{"formula": "Ac6OsO12", "sg": "R-3, No. 148", "xc": "r²SCAN", "mean atomic volume [Å³ per atom]": 17.6}
{"formula": "Th2IrCd", "sg": "Cmcm", "xc": "r²SCAN", "mean atomic volume [Å³ per atom]": 26.8}
{"formula": "rhombohedral K2Sn2O3", "xc": "r²SCAN", "total magnetic moment per atom [μ_B/atom]": 0.00}
{"formula": "Tl3FeI5", "sg": "Pma2, No. 28", "xc": "r²SCAN+U+rVV10", "total magnetic moment per atom [μ_B/atom]": 0.00}
{"formula": "Ni2Pd3", "sg": "P4132, No. 213", "xc": "r²SCAN", "formation energy from the elements [eV atom⁻¹]": 0.04}
{"formula": "Au4Bi2S", "sg": "P21/m", "xc": "r²SCAN+rVV10", "total magnetic moment per atom [μ_B/atom]": 0.00}
{"formula": "Sn2BiF", "sg": "P-1", "xc": "r²SCAN+rVV10", "total magnetic moment per atom [μ_B/atom]": 0.00}
{"formula": "thiospinel CuTi2S4", "sg": "Fd-3m, No. 227", "xc": "r²SCAN", "theoretical Eg [eV]": 0.00, "experimental value": "band gap 0 eV (a metal, no gap)"}
{"formula": "La2CuMnAsO2Te", "sg": "P4/nmm, No. 129", "xc": "r²SCAN", "mass density [g cm⁻³]": 6.59, "cohesive energy of the solid [eV atom⁻¹]": 5.37}
{"formula": "Cs2Se2O7(01-1) surface", "sg": "P1, No. 1", "xc": "r²SCAN", "E_surf [J/m2]": 0.15}
{"formula": "Mn3Sc4In6Al11O36", "sg": "P321", "xc": "r²SCAN", "B0 [GPa]": 205}
{"formula": "HfGe4Bi5", "sg": "Pca21, No. 29", "xc": "r²SCAN+rVV10", "theoretical Eg [eV]": 0.00}
{"formula": "MnIr4Ga", "sg": "P-3m1, No. 164", "xc": "r²SCAN", "elastic shear modulus [GPa]": 144, "Young's modulus (Y) [GPa]": 368}
{"formula": "GeSb2S7", "sg": "P63cm, No. 185", "xc": "r²SCAN+rVV10", "formation energy from the elements [eV atom⁻¹]": -0.05}
{"formula": "NiFe2O4", "sg": "I212121", "xc": "r²SCAN+U", "formation energy ΔEcp relative to the most competing phases [meV per atom]": 20}
{"formula": "NiMnO3", "sg": "Pnnm, No. 58", "xc": "r²SCAN+U", "maximum altermagnetic spin splitting [eV]": 0.29, "mean altermagnetic band splitting [eV]": 0.045, "energy gain of the most stable altermagnetic configuration over the lowest non-altermagnetic one [meV per magnetic atom]": 2.5}
{"formula": "Lu2Zn2O5", "sg": "Pnma", "xc": "r²SCAN", "mass density [g cm⁻³]": 8.52, "formation energy ΔEcp relative to the most competing phases [meV per atom]": 112, "cohesive energy of the solid [eV atom⁻¹]": 5.63}
{"formula": "Ti4Mn2InSn", "sg": "P-4m2, No. 115", "xc": "r²SCAN", "total magnetic moment per atom [μ_B/atom]": 0.11}
{"formula": "MnTcO3", "sg": "R3c", "xc": "HSE", "theoretical direct gap Eg^dir [eV]": 2.66, "mass density [g cm⁻³]": 6.09}
{"formula": "ZnCoO2", "sg": "Pna21, No. 33", "xc": "r²SCAN+U", "mass density [g cm⁻³]": 5.45, "formation energy ΔEcp relative to the most competing phases [meV per atom]": 5}
{"formula": "Fe6NiPt", "sg": "Fm-3m, No. 225", "case": "double counting: fixed, bands: pbesol, kelvin: 600", "xc": "PBEsol+DMFT at 600 K with a fixed double counting, paramagnetic", "DMFT bandgap Eg in the PM phase [eV]": 0.0, "maximum persistent local moment μ_loc (one Cartesian component, paramagnetic DMFT) [μB]": 2.04, "largest equal-time local moment ⟨m_z²⟩^(1/2) from dynamical mean-field theory (DMFT) [μB]": 2.52}
{"formula": "FeCoP(112) surface", "sg": "Pnma, No. 62", "xc": "r²SCAN", "E_surf [J/m2]": 1.68}
{"formula": "Gd2NF3(110) surface", "sg": "Ibam, No. 72", "xc": "r²SCAN", "ionisation energy [eV]": 4.29}
{"formula": "Th5Fe4OsC5H5", "sg": "P42/m, No. 84", "xc": "r²SCAN", "total magnetic moment per atom [μ_B/atom]": 0.00}